[r²SCAN+U] monoclinic RbNiF4 (rubidium nickel fluoride) (space group P2_1/c, monoclinic) (remark: the magnetic order is undecided): maximum local magnetic moment = 0.99 μB, J_s = 0.14 T, energy by which FM order is favored over the best competing order = 0.0 meV per magnetic atom
[HSE06+D3] CdI2-type MnI2: calculated electronic band gap = 3.6 eV; vs observed: MnI2 (P-3m1): band gap 4.4 eV (film, 1 layer, scanning tunnelling microscopy and spectroscopy)
[DFT-r2SCAN] rhombohedral Co7NiCu2 intermetallic (space group R-3m, rhombohedral): calculated electronic band gap = 0.0 eV
[r²SCAN+U] monoclinic Mn3Pd7O20 (manganese palladium oxide) (space group P2/m, monoclinic) (remark: the magnetic order is undecided): maximum local magnetic moment = 2.74 μB, J_s = 0.31 T, energy by which FM order is favored over the best competing order = 0.0 meV per magnetic atom
[r²SCAN+rVV10] orthorhombic Tl2PbHgSe4 (thallium lead mercury selenide) (space group I222, orthorhombic): calculated electronic band gap = 0.2 eV
[DFT-r2SCAN] C15b YMgNi4: mass per unit volume = 6.90 g/cc, energy relative to competing phases = -46 meV per atom, cohesion energy = 4.41 eV per atom, N(E_F) = 0.60 per eV per atom
[r²SCAN+rVV10] orthorhombic CdGeSeBr2 (space group Cmc2_1, orthorhombic): E_form = -0.7 eV per atom
[r²SCAN+rVV10] NaTaO3 (space group Fd-3m): calculated electronic band gap = 3.0 eV; vs observed: NaTaO3 (perovskite, Pnma): band gap 4.0 eV (approximate)
[DFT-PBE] monoclinic Gd2Y3P4 (gadolinium yttrium phosphide) (space group C2/m, monoclinic): mass per unit volume = 5.19 g/cc, energy relative to competing phases = 0 meV per atom, cohesion energy = 5.23 eV per atom, N(E_F) = 0.37 per eV per atom
[DFT-r2SCAN] hexagonal LuIr3Be2 intermetallic (space group P6/mmm, hexagonal): mass per unit volume = 15.12 g/cc, cohesion energy = 6.24 eV per atom, N(E_F) = 0.53 per eV per atom
[DFT-PBE] tetragonal LiBaVS4 (lithium barium vanadium sulfide) (space group I-4, tetragonal): calculated electronic band gap = 1.1 eV
[DFT-PBE] tetragonal BeCdSi2P4 (space group I-42m, tetragonal): cell volume per atom = 19 Å³/atom
[r²SCAN+rVV10] monoclinic KLuCl4 (potassium lutetium chloride) (space group P2/c, monoclinic): mass per unit volume = 3.32 g/cc, energy relative to competing phases = 33 meV per atom, cohesion energy = 4.32 eV per atom
[r²SCAN+rVV10] BiAuTe (space group C2/c): mass per unit volume = 10.39 g/cc, cohesion energy = 3.08 eV per atom, N(E_F) = 0.022 per eV per atom
[r²SCAN+rVV10] monoclinic LaVOSe2 (space group C2/m, monoclinic): net magnetization = 0.0 Bohr magnetons per atom
[DFT-r2SCAN] tetragonal CuMg3O4 (copper magnesium oxide) (space group I4/mcm, tetragonal): E_form = -2.4 eV per atom
[DFT-HSE06] rhombohedral U3N4S (space group R-3m, rhombohedral): maximum local magnetic moment = 1.19 μB, J_s = 0.39 T, energy by which FM order is favored over the best competing order = 68 meV per magnetic atom
[DFT-PBEsol] Heusler LiRhGa2: ω_log = 10.8 meV, λ_L (clean limit) = 35 nm, intrinsic coherence length ξ_0 = 195 nm, superconducting gap anisotropy on the Fermi surface = 48 %, twice the first moment of the Eliashberg function α²F(ω) = 170 meV²
[r²SCAN+rVV10] monoclinic CsPb2Br5 (cesium lead bromide) (space group P2_1/c, monoclinic): E_form = -1.3 eV per atom
[DFT-r2SCAN] orthorhombic Li2GeO3 (space group Pnma, orthorhombic): net magnetization = 0.0 Bohr magnetons per atom
[DFT-r2SCAN] orthorhombic Sr4Mn4O11 (strontium manganese oxide) (space group Amm2, orthorhombic): calculated minimum direct energy gap = 1.91 eV
[r²SCAN+rVV10] hexagonal TlFe3Te3 (thallium iron telluride) (space group P6_3/m, hexagonal): maximum local magnetic moment = 2.61 μB, J_s = 0.52 T, Fermi-level spin polarization magnitude = 2 %, energy by which FM order is favored over the best competing order = 10 meV per magnetic atom
[isotropic Eliashberg theory in PBEsol] trigonal RhCu2 intermetallic (space group P-3m1, trigonal): isotropic Migdal–Eliashberg critical temperature = 0.0 K
[r²SCAN+U] orthorhombic LiVF3 (lithium vanadium fluoride) (space group Cmc2_1, orthorhombic): mass per unit volume = 3.40 g/cc, energy relative to competing phases = 26 meV per atom